Computed values

monoclinic La6Ru2Ga (space group No. 12) | DFT-r2SCAN (remark: metallic, and in good metals electrons carry most of the heat) | K/G: 2.91 | v_l: 2.73 km/s | transverse sound velocity: 1.33 km/s | average sound velocity: 1.49 km/s | θ_Debye: 146 K | minimum lattice contribution to the thermal conductivity: 0.32 W/m·K
rhombohedral Mn2ZrSnO6 (space group No. 146) | r²SCAN+U | electron density-of-states effective mass: 0.25 m₀ | 300 K effective density of conduction-band states N_C: 3.2e+18 cm^-3 | energy offset of the next same-spin conduction band: 1.33 eV | absolute energy difference between the majority- and minority-spin conduction band edges: 0.21 eV | hole mass: 7.1 m₀ | m*_DOS,h: 8.2 m₀
monoclinic trimagnesium diarsenate (Mg3(AsO4)2) (space group No. 14) | r²SCAN shifted to the HSE06 gap | long-wavelength refractive index: 1.61 | electronic dielectric constant: 2.61 | optical constant n at 589 nm: 1.63 | birefringence in the long-wavelength limit: 0.027 | birefringence (λ = 589 nm): 0.029 | constringence: 59
monoclinic RbErP2O7 (space group No. 14) | DFT-r2SCAN | electron density-of-states effective mass: 0.52 m₀ | 300 K effective density of conduction-band states N_C: 9.5e+18 cm^-3 | energy separation between the two lowest conduction bands: 1.12 eV | hole mass: 9.8 m₀ | m*_DOS,h: 7.7 m₀ | VB effective density of states at 300 K: 5.4e+20 cm^-3
orthorhombic UWB4 (space group No. 55) | DFT-r2SCAN | bulk modulus B_0: 241 GPa
Mg2Ag2Au3 (space group C2/m) | DFT-r2SCAN | V_zz at the Mg nucleus: 0.42 ×10²¹ V/m² | electric field gradient asymmetry η at the magnesium nucleus: 0.71 | Mg NQCC (absolute value): 2.01 MHz | position of the highest-frequency peak in the magnesium NQR spectrum: 0.559 MHz | V_zz at the Ag nucleus: -3.62 ×10²¹ V/m² | electric field gradient asymmetry η at the silver nucleus: 0.16
triclinic Ag9AlS6 (space group No. 1) | r²SCAN shifted to the HSE06 gap | long-wavelength refractive index: 2.86 | electronic dielectric constant: 8.20 | optical constant n at 589 nm: 3.03 | birefringence in the long-wavelength limit: 0.069 | birefringence (λ = 589 nm): 0.119 | threshold energy for direct absorption of 1 per micrometer: 1.08 eV
tetragonal HgFe2S2 (space group No. 139) | r²SCAN+rVV10 | average electron effective mass: 2.00 m₀
tetragonal MnFe2P (space group No. 82) | DFT-r2SCAN | μ_0M: 1.90 T | spin polarization ratio at the Fermi level: -34 %
triclinic Dy2Te4SO14 (space group No. 2) | DFT-r2SCAN | cell volume per atom: 14.4 Å3/atom [experimental value: volume 14.26 Å³/atom (100 K, diffraction)]
tetragonal RuRh4Pt5 (space group No. 123) | DFT-r2SCAN | imaginary dielectric function ε_2 (interband only) at 3 eV: 14 | imaginary dielectric function ε_2 (interband only) at 5 eV: 4.2
orthorhombic Ra(H2PO2)2 (space group No. 68) | r²SCAN+rVV10 | effective hole mass parallel to a: 0.89 m₀ | hole mass along the b-axis: 1.6 m₀ | m_h* (∥ c): 7.8 m₀